Ta3Rh [Pm-3n] by PBEsol => theoretical band-gap energy 0.0 eV; vs experimental value: band gap = 0 eV (A15, a metal, no gap)
Ba2HgTe2F2 [P-4m2] by PBEsol => theoretical band-gap energy 1.1 eV
Sc<sub>4</sub>GaC<sub>2</sub>Sb [P-6m2, #187] by HSE06 => theoretical band-gap energy 0.0 eV
AuAlS<sub>2</sub> [I4/mcm, #140], at the lattice parameters of InAlS<sub>2</sub> by PBEsol => theoretical band-gap energy 0.0 eV
scheelite-type CaMoO4 [I41/a], +3% uniaxial strain along [110], other dimensions held by GLLB-SC => theoretical band-gap energy 5.8 eV; vs experimental value: unstrained CaMoO4 (I41/a): band gap = 3.87 eV (powder, optical band gap)
Ba<sub>4</sub>RhAsBrCl [P2/m, #10], -1% [010] uniaxial strain by PBEsol0 => theoretical band-gap energy 1.9 eV
NbMo<sub>3</sub>S<sub>2</sub>Se<sub>6</sub> [P3m1, #156] by vdW-DF3-opt2 => theoretical band-gap energy 0.0 eV
ZnFeSb [P4/nmm], on the lattice of CuFeSb by PBEsol => theoretical band-gap energy 0.0 eV
inverse spinel Zn<sub>2</sub>SnO<sub>4</sub> [Imma, #74] by PBE0 => theoretical band-gap energy 3.5 eV
TiTa2VC3 [R3m] by vdW-DF-cx => theoretical band-gap energy 0.0 eV
V2Zn5Fe [C222], on the lattice of V2AlZn5 by PBEsol+DMFT => theoretical band-gap energy 0.0 eV
TiPtRu<sub>2</sub> [P4/mmm, #123], at the lattice parameters of TiPtNi<sub>2</sub> by LAK => theoretical band-gap energy 0.0 eV
KSnP [R3m] by r2SCAN+D3(BJ) => theoretical band-gap energy 1.2 eV
Ca<sub>2</sub>PbBr<sub>6</sub> [C2/m, #12], -1.2% (001) biaxial strain by evGW0@PBEsol => theoretical band-gap energy 5.1 eV
KLiBe<sub>2</sub>As<sub>2</sub> [P-3m1, #164] by LDA => theoretical band-gap energy 1.2 eV
Mg6HfO8 [Fm-3m] by DD-RSH-CAM => theoretical band-gap energy 8.2 eV